Simulation summary

Task: estimate the DFT-HSE06 result for Ru substituting for Sn in Sr2SnO4 [P42/ncm] (1 in 4) (remark: doubtful).
Answer: theoretical largest Eg near the Fermi energy 2.003 eV
When undoped Sr2SnO4 (Cmce) is measured, the optical gap is 4.6 eV (roughly, at an unstated temperature, by optical absorption).

Q: What does DFT-r2SCAN give for the (100) surface plane of Sc₅AsTe₅ [C2/m, #12] (6.0 Å film)?
A: The ⟨dNN⟩ is 2.774 Å, the slab thickness d between the centres of the outermost atoms is 4.462 Å and the separation of the closest pair of atoms is 2.616 Å.

Q: What does DFT-r2SCAN give for the (101̄0) surface plane of Ir-Rh-Co-Al compound IrRh₂CoAl₄ [R3̄m, #166] (3.6 Å film)?
A: The N(E) within ~0.2 eV of EF is 0.411 states/eV per atom, the electron spin polarization in an energy window around EF is -19.75 % and the largest atomic spin magnetic moment is 1.866 μB.

Q: What does DFT-PBEsol give for Mn₆Co₅Ge (manganese cobalt germanide) [Cmmm, #65]?
A: The formation enthalpy is -0.02 eV/atom.

Task: estimate the vdW-DF-C09 result for the (110) surface of AgCu2 [I4/mmm] (7.7 Å film).
Answer: work function Φ 4.52 eV

Task: estimate the DFT-PBEsol result for Ga_In (site 2 of 2) in ScIn₂CrO₆ (scandium indium chromium oxide) [R3, #146] (1 in 8).
Answer: substitution energy E_sub -0.42 eV

Task: estimate the optB88-vdW result for the (001) surface of SrBiAs [Cmcm] (4.3 Å film) (remark: doubtful: it includes the strain energy of another functional's geometry).
Answer: surface energy per unit area 0.52 J/m^2

Q: What does DFT-r2SCAN give for FrAg2CuTeS [Cm]?
A: The hole effective mass mh* harmonically averaged over directions is 0.624 m0 and the ΔE_mix vs. C2/m FrAg₂CuTe₂ and C2/m FrAg₂CuS₂ is 4.479 meV/atom.

Q: What does DFT-r2SCAN give for O_N in Sc₄N₂Se₃ [C2/m, #12] (1 in 6)?
A: The cell parameter a is 12.55 Å, the unit cell dimension b is 3.666 Å, the c-axis lattice parameter is 9.540 Å, the average bond length at the dopant site (4 nearest neighbors) is 2.166 Å and the relative change in volume per atom is -0.909 %.

Task: estimate the HISS result for the (100) surface plane of BeZn₃Te₄ (beryllium zinc telluride) [I4̄2m, #121] (6.0 Å film).
Answer: theoretical bandgap 1.46 eV

Task: estimate the DFT-PBEsol result for the (100) surface plane of MoMn₂B₄ (molybdenum manganese boride) [Immm, #71] (6.0 Å film).
Answer: N(E) within ~0.2 eV of EF 0.407 states/eV per atom, electron spin polarization in an energy window around EF -15.96 % and largest atomic spin magnetic moment 2.504 μB

Q: What does DFT-HSE06 give for the (001) surface plane of NiGe (nickel germanide) [P4/nmm, #129] (19.2 Å film)?
A: The work function Φ is 4.67 eV.

Q: What does DFT-PBEsol give for SmPtSi [I41md]?
A: The N(E) within ~0.2 eV of EF is 3.609 states/eV per atom, the electron spin polarization in an energy window around EF is 85.47 % and the largest atomic spin magnetic moment is 5.506 μB.

Q: What does DFT-HSE06 give for a (110) slab of Zr-Nb-In compound Zr₂NbIn (about 12 Å thick, with Sn for the outermost In)?
A: The work function Φ is 4.35 eV.

Q: What does DFT-r2SCAN give for the (001) surface plane of W-Mo compound W₂Mo₅ [I4/mmm, #139] (11.0 Å film)?
A: The ⟨dNN⟩ is 2.672 Å, the slab thickness d between the centres of the outermost atoms is 9.133 Å and the separation of the closest pair of atoms is 2.629 Å.

Q: What does WC give for the Mg-Ti-Fe compound MgTiFe₄ [F4̄3m, #216] (remark: doubtful)?
A: The N(E) within ~0.4 eV of EF is 0.922 states/eV per atom, the electron spin polarization in an energy window around EF is -9.87 % and the largest atomic spin magnetic moment is 1.876 μB.

Task: estimate the vdW-DF-C09 result for a vanadium-for-Ti substitution in SrTiF₆ (strontium titanium fluoride) [Fm3̄m, #225] (1 in 4).
Answer: total spin moment ms of the cell 1 μB and largest atomic spin magnetic moment 0.935 μB

Q: What does r²SCAN+SOC give for neutral Hg_Se (next to 3 Hg and 1 Zn) in CdHg₆ZnSe₈ (cadmium mercury zinc selenide) [P4̄2m, #111] (32-atom cell, from the pure elements) (remark: doubtful: it includes the strain energy of another functional's geometry)?
A: The defect formation energy is 1.84 eV.

Q: What does WC give for the (11-20) surface of ZnAlSbTe [R3m] (8.7 Å film)?
A: The theoretical bandgap is 1.28 eV.

Q: What does BEEF-vdW give for Tl_Hg in Ag₂HgGeTe₄ [I4̄, #82] (1 in 4) (remark: doubtful: it includes the strain energy of another functional's geometry)?
A: The substitution energy E_sub is 0.14 eV.

Q: What does PET-OMat-S (machine-learned potential) give for a neutral Hf vacancy in HfSn2S6 [P-3m1] (36-atom cell, from the pure elements) (remark: doubtful: it includes the strain energy of another functional's geometry)?
A: The defect formation energy is 8.97 eV.

Q: What does DFT-r2SCAN give for F substituting for O in Zr4C3O [Cmmm] (1 in 4)?
A: The N(E) within ~0.4 eV of EF is 0.246 states/eV per atom.

Q: What does DFT-PBEsol give for the (001) surface plane of Au-In compound AuIn₃ [Pmmn, #59] (18.1 Å film) (remark: doubtful)?
A: The work function Φ is 4.00 eV.

Task: estimate the BEEF-vdW result for the (100) surface of Rh3Pt [I4/mmm] (7.6 Å film).
Answer: N(E) within ~0.2 eV of EF 1.834 states/eV per atom

Q: What does rev-vdW-DF2 give for the Ti-Ta compound Ti₃Ta [Imm2, #44]?
A: The N(E) within ~0.2 eV of EF is 1.291 states/eV per atom and the mean Fermi speed is 2.778 10⁵ m/s.

Q: What does DFT-PBEsol give for a neutral Au-on-In antisite (next to 3 Ag, 5 Au and 2 In) in Au3Ag2In3 [C2/m] (24-atom cell, from the pure elements)?
A: The defect formation energy is 0.28 eV.

Task: estimate the DFT-HSE06 result for neutral In_Au in Sc-Au-In compound ScAuIn₅ [P4/mmm, #123] (28-atom cell).
Answer: N(E) within ~0.4 eV of EF 0.369 states/eV per atom

Task: estimate the DFT-PBEsol result for a neutral Se-on-S antisite (site 2 of 5) in a sheet of Hf2TiS5Se (27-atom cell).
Answer: electron affinity χ 5.47 eV

Task: estimate the WC result for Se_Br (next to 2 Ca) in Rb₂CaBr₄ (rubidium calcium bromide) [C2/m, #12] (1 in 20).
Answer: total spin moment ms of the cell 1 μB and largest atomic spin magnetic moment 0.835 μB

Q: What does SCAN+rVV10 give for the Sr-Ca-Ga compound SrCa₂Ga₂ [I4/mmm, #139] (remark: doubtful: it includes the strain energy of another functional's geometry)?
A: The formation enthalpy is -0.33 eV/atom.

Q: What does DFT-PBEsol give for the (101) surface plane of Zn₂GeTe₄ [I4̄2m, #121] (5.3 Å film)?
A: The surface energy per unit area is 0.27 J/m^2.

Q: What does DFT-PBEsol give for the (101̄0) surface plane of Mn₂Ga₂Ge (manganese gallium germanide) [P3̄m1, #164] (3.5 Å film)?
A: The N(E) within ~0.2 eV of EF is 0.867 states/eV per atom, the electron spin polarization in an energy window around EF is -18.47 % and the largest atomic spin magnetic moment is 3.085 μB.